DFT results

We ran DFT-PBE on HfVN₂ (No. 187) (remark: without LO-TO splitting) and found that its highest Γ-point phonon frequency is 642 1/cm.
We ran PBE+D3(BJ) on α-SnO (No. 129) (under biaxial strain of +0.5% in the (001) plane) (remark: without LO-TO splitting) and found that its highest Γ-point phonon frequency is 442 1/cm.
When SrZnSn₂O₆ (No. 123) is calculated with DFT (r2SCAN) (remark: without LO-TO splitting), the highest Γ-point phonon frequency is 863 1/cm.
We ran MACE-MPA-0+D3(BJ) (machine-learned potential) on Sb₂SSeTe (No. 160) (under biaxial strain of +0.75% in the (0001) plane) (remark: without LO-TO splitting) and found that its highest Γ-point phonon frequency is 232 1/cm.
We ran PET-MAD-S 1.6 (machine-learned potential) on β-Mg₃As₂ (No. 164) (remark: without LO-TO splitting) and found that its highest Γ-point phonon frequency is 294 1/cm.
We ran GFN1-xTB (tight binding) on Sn2Si (P3m1) (remark: without LO-TO splitting) and found that its highest Γ-point phonon frequency is 352 1/cm.
We ran SevenNet-0 (machine-learned potential) on LaFeSi (No. 129) (uniaxially strained by -4.5% along [001]) (remark: without LO-TO splitting) and found that its highest Γ-point phonon frequency is 380 1/cm.
When a sheet of ZrSnS₄ (+3% in-plane uniaxial strain perpendicular to the shortest lattice vector) is calculated with PET-MAD-S 1.6+D3(BJ) (machine-learned potential) (remark: without LO-TO splitting), the highest Γ-point phonon frequency is 347 1/cm.
We ran DFT (r2SCAN) on cubic AlP (uniaxially strained by +0.8% along [110]) (remark: without LO-TO splitting) and found that its highest Γ-point phonon frequency is 439 1/cm. As measured, unstrained AlP (F-43m) has a zone-centre TO phonon of 54.6 meV (300 K).
When defect chalcopyrite CdGa₂Se₄ is calculated with DFT-PBEsol (remark: without LO-TO splitting), the highest Γ-point phonon frequency is 253 1/cm. Experimentally, CdGa2Se4 (I-4) has a highest zone-centre phonon of 257 cm⁻¹ (single crystal, room-temperature Raman).
We ran DFT-PBE on CsGeI₂Br (No. 47) (under biaxial strain of -1% in the (001) plane) (remark: without LO-TO splitting) and found that its highest Γ-point phonon frequency is 130 1/cm.
When MnPdPt₂Ni₄ (No. 25) is calculated with PET-OMat-S (machine-learned potential) (remark: without LO-TO splitting), the highest Γ-point phonon frequency is 243 1/cm.
When Pb₂ZrTiO₆ (No. 38) is calculated with DFT-PBE (remark: without LO-TO splitting), the highest Γ-point phonon frequency is 779 1/cm.
We ran PET-OMat-S (machine-learned potential) on ZnPbPSb (No. 25) (remark: without LO-TO splitting) and found that its highest Γ-point phonon frequency is 275 1/cm.
When IrSbSe (No. 29) is calculated with DFT-PBEsol (remark: without LO-TO splitting), the highest Γ-point phonon frequency is 238 1/cm.
We ran PET-OMat-S (machine-learned potential) on Al₄PAs₂Sb (No. 25) (remark: without LO-TO splitting) and found that its highest Γ-point phonon frequency is 405 1/cm.
We ran DFT-PBEsol on AlInAsSb (No. 25) (fixed AlInPSb cell) (remark: without LO-TO splitting) and found that its highest Γ-point phonon frequency is 342 1/cm.
We ran DFT-PBEsol on 4H-C (remark: without LO-TO splitting) and found that its highest Γ-point phonon frequency is 1317 1/cm. As measured, C (diamond, Fd-3m) has a highest zone-centre phonon of 1332 cm⁻¹ (single crystal, T2g, Raman).
We ran DFT-PBE on sapphire (Al₂O₃) (remark: without LO-TO splitting) and found that its highest Γ-point phonon frequency is 718 1/cm. Experiment gives Al2O3 (R-3c) a highest zone-centre phonon of 751 cm⁻¹ (corundum, ceramic, Raman backscattering).
We ran PET-OMAD-S (machine-learned potential) on Ta2ZnSn (Pmmm) (+1.6% biaxial strain in the (001) plane, other dimensions held) (remark: without LO-TO splitting) and found that its highest Γ-point phonon frequency is 190 1/cm.
When a sheet of GeBi₂Te₄ (biaxially strained in plane by +1%) is calculated with DFT-PBEsol (remark: without LO-TO splitting), the highest Γ-point phonon frequency is 153 1/cm.
We ran PBEsol+D3 on β-Sn₃N₄ (remark: without LO-TO splitting) and found that its highest Γ-point phonon frequency is 769 1/cm.
We ran MACE-MPA-0 (machine-learned potential) on InGaPAs (No. 160) (+1.5% biaxial strain in (0001), no Poisson relaxation) (remark: without LO-TO splitting) and found that its highest Γ-point phonon frequency is 317 1/cm.
We ran PET-OMat-S (machine-learned potential) on Nb₂CrSi₆ (No. 21) (remark: without LO-TO splitting) and found that its highest Γ-point phonon frequency is 434 1/cm.